Computed values

- CdHg₃Se₂Te₂ [Cmm2]: PBEsol unit cell dimension a 8.931 Å, cell parameter along the b axis 8.937 Å, unit cell dimension c 6.309 Å, density ρ 7.435 g/cm3, ⟨d_NN⟩ 2.697 Å
- TiPt₆Pd [P4/mmm]: r2SCAN unit cell dimension a 5.557 Å, unit cell dimension c 3.909 Å, density ρ 18.23 g/cm3, ⟨d_NN⟩ 2.748 Å, shortest Pt–neighbor distance in the first coordination shell 2.730 Å, maximum first-shell Pt–neighbour separation r_max 2.827 Å
- zinc-blende GaP [F-43m]: HSE06 unit cell dimension a 5.465 Å, density ρ 4.098 g/cm3, ⟨d_NN⟩ 2.366 Å, P–neighbour distance averaged over the 4 closest atoms 2.366 Å [lab value: a = 5.45 Å (zinc blende), density 4.1297 g/cm³ (single crystal, 300 K)]
- YAgO₂ [P6₃/mmc], P = 12 GPa: r2SCAN unit cell dimension a 3.376 Å, unit cell dimension c 12.23 Å, density ρ 6.293 g/cm3, ⟨d_NN⟩ 2.059 Å, shortest Y–neighbor distance in the first coordination shell 2.214 Å, maximum first-shell Y–neighbour separation r_max 2.214 Å